## AlRbSi (P-6m2)
PET-OMAD-S (machine-learned potential) results
elastic stiffness coefficient c44: 15.53 GPa
ν_H: 0.188
polycrystalline P-wave velocity: 4.896 km s⁻¹
aggregate shear-wave velocity V_S: 3.034 km s⁻¹
Θ_D (elastic): 321.7 K

## EuAgMgCa (F-43m)
r²SCAN results
remark: not the ground state
atomic volume: 28.7 A^3/atom

## cubic ZrMnF6, -0.5% biaxial strain in the (001) plane
PBEsol results
remark: without LO-TO splitting
highest phonon wavenumber at q = 0 (without LO–TO splitting): 635 cm-1

## AgPdO2 (Pmmm), +2% biaxial strain in the (001) plane
PBEsol results
atomic volume: 13.7 A^3/atom

## ZrWS4 (P2/m)
LDA results
N(E) within ~0.2 eV of E_F: 0.533 states/eV per atom

## TaGaBaO5 (C2/c)
r²SCAN results
relative permittivity ε_r (electronic contribution, averaged over directions): 4.007
isotropically averaged refractive index n(λ → ∞): 2.002

## InAl4P5 (R3m), -0.5% biaxial strain in the (0001) plane
BLYP+D3(BJ) results
atomic volume: 21.4 A^3/atom

## MnZr3O (Pm-3m)
rSCAN results
N(E) within ~0.2 eV of E_F: 0.738 states/eV per atom
spin polarization near the Fermi level: -33.10 %
highest spin moment of any atom: 3.871 μ_B

## Na2LiRhCl6 (R3), +1.6% uniaxial strain along [0001]
PBEsol results
atomic volume: 23.8 A^3/atom

## HfZrCoNi (Amm2), +2% biaxial strain in the (001) plane
r²SCAN+rVV10 results
atomic volume: 16.0 A^3/atom

## Ge3Si5 (R3m), +1.6% uniaxial strain along [0001]
PBEsol results
lowest zone-center optical phonon frequency (negative if imaginary): 59.23 cm-1

## Bi2FeBa3O9 (P-3m1)
PBEsol+DMFT results
largest long-lived d-shell local moment in the paramagnetic state: 4.451 μ_B
largest instantaneous d-shell magnetic moment: 4.516 μ_B

## MgZr2Ir3 (P4/mmm)
HSE06 results
theoretical bandgap energy: 0.00 eV

## PbNa2Br4 (Cmmm)
LDA results
hole eff. mass (directional harmonic avg.): 1.268 m0

## Ag2CaSiS4 (I222)
PBEsol results
ΔH_f: -0.84 eV/atom

## GaAl3N4 (P3m1), at 10 GPa
HSE06 results
theoretical min. direct gap: 5.095 eV
experiment: Al0.75Ga0.25N (alloy, wurtzite, P63mc): band gap 5.25 eV (film, 300 K, deep-UV photoluminescence)

## Ag2NaAsSe4 (I-4)
TASK results
theoretical min. direct gap: 1.117 eV

## Sn3Mo2Ge (Fmm2)
PBEsol results
Θ_D (elastic): 381.1 K

## IrRuSrSi2 (I-4m2)
r²SCAN results
ΔH_f: -0.87 eV/atom

## Al3In2N5 (I-4m2)
PET-OMat-S+D3(BJ) (machine-learned potential) results
ΔH_f: -0.87 eV/atom

## Cd5SeTe4 (R3m), -3% biaxial strain in the (0001) plane
PET-OMat-S (machine-learned potential) results
lowest zone-center optical phonon frequency (negative if imaginary): 20.34 cm-1

## CuNi (P-6m2), on the lattice of PdCu
vdW-DF2 results
N(E) within ~0.2 eV of E_F: 1.459 states/eV per atom
Fermi velocity averaged over the Fermi surface: 2.181 10⁵ m/s
spin polarization near the Fermi level: -52.12 %
highest spin moment of any atom: 0.297 μ_B
isotropically averaged Drude plasma energy: 4.341 eV
unscreened plasma energy in the basal plane: 4.613 eV

## ZrNb3S5Te3 (P3m1)
rVV10 results
remark: without LO-TO splitting
highest phonon wavenumber at q = 0 (without LO–TO splitting): 345 cm-1

## Au3PdPt2 (P-3m1)
r²SCAN results
ΔH_f: -0.03 eV/atom

## In2Ag2SnSb (P4mm)
r²SCAN results
lowest zone-center optical phonon frequency (negative if imaginary): 21.29 cm-1

## CsNaSe (P-6m2)
PBEsol results
atomic volume: 34.9 A^3/atom
experiment: CsNaSe (P4/nmm): volume 33.56 Å³/atom (diffraction)

## SrRu2GeP (I4mm)
GAM results
atomic volume: 18.6 A^3/atom

## MoAs2 (C2/m), +0.8% biaxial strain in the (001) plane
HISS results
theoretical bandgap energy: 0.00 eV
experiment: unstrained MoAs2 (C2/m): band gap 0 eV (a metal, no gap)

## Cu4PdNb (F-43m)
r²SCAN results
electron-phonon resistivity at 300 K: 49.2 micro-ohm cm

## GaRuMg (Pmmm), +2.4% biaxial strain in the (100) plane, other dimensions held
HSE06 results
remark: without LO-TO splitting
highest phonon wavenumber at q = 0 (without LO–TO splitting): 280 cm-1

## Bi2Au2RbCs3 (Pm)
r²SCAN+SOC results
theoretical min. direct gap: 1.091 eV

## In2Ge2S7 (C2/m)
r²SCAN results
remark: doubtful: it relaxed to a cell whose proportions differ from the given one's by over 8%
ΔH_f: -0.37 eV/atom